{"compound": "AuLiI4", "space_group": "P2_1/c", "method": "PBEsol+D3", "CBM effective mass [m0]": 0.64}
{"compound": "YLu3O6", "space_group": "Pm", "method": "PBEsol", "remark": "doubtful", "theoretical E_gap [eV]": 3.95}
{"compound": "half-Heusler CoTiAs", "space_group": "F-43m", "system": "neutral arsenic vacancy defect (VAs), 24-atom cell, from the pure elements", "method": "PBEsol", "energy of formation [eV]": 5.71}
{"compound": "Si3C2Ge(100)", "space_group": "I-4m2", "system": "6.5 Å film", "method": "PBE", "DOS near EF (about ±0.2 eV) [states/eV per atom]": 0.191}
{"compound": "TiNbCN", "space_group": "P4/mmm", "system": "neutral N-on-C antisite, 32-atom cell, from the pure elements", "method": "r2SCAN", "remark": "doubtful", "energy of formation [eV]": -1.31}
{"compound": "AlGaB2N4", "space_group": "P3m1", "method": "HSE06@PBE", "theoretical E_gap [eV]": 4.90}
{"compound": "SnGeSi(110)", "space_group": "C2/m", "system": "7.9 Å film, hydrogen-capped", "method": "MACE-MPA-0+D3(BJ) (machine-learned potential)", "surface energy referenced to the bulk and molecular H2 [J/m^2]": 0.469}
{"compound": "TiAs", "space_group": "P63/mmc", "system": "(11-20) surface, 7.2 Å film", "method": "PBE", "DOS near EF (about ±0.4 eV) [states/eV per atom]": 0.782}
{"compound": "InAlAsSb", "space_group": "R3m", "method": "PET-OMat-S (machine-learned potential)", "cell volume per atom [Å3/atom]": 29.8}
{"compound": "ScAgP2S6", "space_group": "P-31c", "method": "HSE06", "theoretical E_gap [eV]": 2.98}
{"compound": "CoNiCu2Al6", "space_group": "P3m1", "system": "Cd substituting for Cu (next to 8 Al and 3 Co), 1 in 6", "method": "PET-MAD-S 1.6 (machine-learned potential)", "ΔE_sub [eV]": 1.66}
{"compound": "ZrWCS", "space_group": "P-6m2", "system": "neutral O interstitial, 32-atom cell, from the pure elements", "method": "PBEsol", "energy of formation [eV]": -0.89}
{"compound": "α-Ga2O3", "space_group": "R-3c", "system": "(0001) surface, 9.0 Å film", "method": "PBE+D3(BJ)", "remark": "doubtful: it includes the strain energy of another functional's geometry", "γ_surf [J/m^2]": 1.39}
{"compound": "rocksalt yttrium antimonide", "method": "PBEsol", "DOS near EF (about ±0.4 eV) [states/eV per atom]": 0.164}
{"compound": "IrCoAl2", "space_group": "Fm-3m", "system": "(110) surface, 16.5 Å film", "method": "r2SCAN", "DOS near EF (about ±0.2 eV) [states/eV per atom]": 0.340}
{"compound": "TaVO4(010)", "space_group": "Cmmm", "system": "13.5 Å film", "method": "PBE", "mean distance to the closest neighbouring atom [angstrom]": 1.973, "height difference between the highest and lowest nuclei in the film [angstrom]": 12.81, "separation of the closest pair of atoms [angstrom]": 1.927}
{"compound": "Si4Sn3Ge", "space_group": "P-43m", "method": "r2SCAN", "cell volume per atom [Å3/atom]": 25.7}
{"compound": "CdSnSeTe(11-20)", "space_group": "R3m", "system": "6.5 Å film", "method": "r2SCAN+SOC", "electron affinity (EA) [eV]": 3.52}
{"compound": "W2GeSi3(010)", "space_group": "Amm2", "system": "9.1 Å film", "method": "PBEsol", "γ_surf [J/m^2]": 2.35}
{"compound": "Cu6SeS5", "space_group": "P3m1", "system": "neutral sulfur vacancy defect (VS) (site 2 of 5), 36-atom cell, from the pure elements", "method": "PBEsol", "energy of formation [eV]": 1.77}
{"compound": "NbTaNa2O6", "space_group": "R3m", "method": "PBE", "cell volume per atom [Å3/atom]": 12.7}
{"compound": "Au2Cs2Br3Cl3(110)", "space_group": "Fmm2", "system": "12.0 Å film", "method": "vdW-DF2", "remark": "doubtful: the k-mesh, or the interpolation on it, may be too coarse", "electron affinity (EA) [eV]": 5.75}
{"compound": "PdTeSe", "space_group": "P3m1", "method": "LDA", "DOS near EF (about ±0.4 eV) [states/eV per atom]": 0.448}
{"compound": "BiSbSe2Te", "space_group": "R3m", "system": "ultrathin sheet, 2 layers", "observed": "bulk BiSbSe2Te (alloy, R-3m): band gap = 0.26 eV (5 K, onset of infrared transmittance)", "method": "HSE06", "theoretical direct gap Eg,dir [eV]": 0.960}